DFT results

Task: estimate the r²SCAN-L result for Zr [Fm-3m].
Answer: volume 23.4 Å³/atom
In the lab, Zr (Im-3m) shows a volume of 23.72 Å³/atom (diffraction).

Task: estimate the PBEsol result for V2Fe3Al [P4/mmm].
Answer: volume 11.3 Å³/atom

Task: estimate the PET-MAD-S 1.6 (machine-learned potential) result for tetragonal ordered PbS0.5Se0.5 [I41/amd, No. 141].
Answer: volume 28.2 Å³/atom

Task: estimate the PBEsol result for CdHg4Se5 [I-4].
Answer: volume 28.9 Å³/atom

Q: What does r2SCAN give for hexagonal Mg3N2 (magnesium nitride) [P63/mmc, No. 194]?
A: The volume is 12.5 Å³/atom.

Q: What does PBEsol give for monoclinic CoNi4Al5 [C2/m, No. 12]?
A: The volume is 11.6 Å³/atom.

Q: What does MEAM (force field) give for tetragonal Co2Fe3Ni3 [P4mm, No. 99]?
A: The volume is 11.4 Å³/atom.

Q: What does r2SCAN give for pyrite-type magnesium peroxide?
A: The volume is 9.4 Å³/atom.

Q: What does PBEsol give for monoclinic Ba3La3AsP2Se3 [Cm, No. 8]?
A: The volume is 31.1 Å³/atom.

Q: What does PBEsol give for tetragonal V5RhPt4 [P4/mmm, No. 123]?
A: The volume is 13.7 Å³/atom.

Q: What does MACE-MPA-0 (machine-learned potential) give for tetragonal CeRuAsO [P4/nmm, No. 129]?
A: The volume is 16.8 Å³/atom.

Q: What does r²SCANh give for orthorhombic ordered InP0.25As0.25Sb0.5 [Amm2, No. 38]?
A: The volume is 30.6 Å³/atom.